crystal & space group & system & method & volume [Å^3/atom] & expt. \\
\hline
ZrPtS4 & P2/m & -2% uniaxial strain along [010] & PET-OMAD-S+D3(BJ) (machine-learned potential) & 18 & - \\
Sc$_{4}$Y$_{2}$O$_{9}$ & R3 & - & PBEsol & 12 & - \\
Mo$_{2}$TiWTe$_{8}$ & Pm & +1.5% biaxial strain parallel to (010) & PBE+D3(BJ) & 25 & - \\
Se2MoO9 & Cmmm & at 3 GPa & PET-MAD-S 1.6 (machine-learned potential) & 13 & - \\
ordered Sn$_{0.2}$Si$_{0.1}$Ge$_{0.7}$C & C2 & - & PBE & 13 & - \\
IrRhCo$_{2}$ & Cm & under uniaxial strain of -2% in the [010] direction & PET-OMat-S (machine-learned potential) & 12 & - \\
ordered Mg$_{0.25}$Cd$_{0.5}$Zn$_{0.25}$O & P3m1 & - & PBE & 15 & - \\
ordered CoGe$_{0.25}$Si$_{0.75}$ & P2$_{1}$ & under uniaxial strain of +1.2% in the [010] direction & GFN1-xTB (tight binding) & 13 & - \\
NbMo$_{3}$ & P2/m & - & MACE-MPA-0 (machine-learned potential) & 16 & - \\
w-BN & - & +1.5% (10-10) biaxial strain & PBEsol & 6 & unstrained BN (F-43m): volume = 5.91 Å³/atom (diffraction) \\
CuAlOSe & R3m & - & PBE+D3(BJ) & 15 & - \\
ordered RuGe$_{0.5}$Si$_{0.5}$ & P2$_{1}$ & under uniaxial strain of +1.5% in the [010] direction & PET-OMat-S (machine-learned potential) & 14 & - \\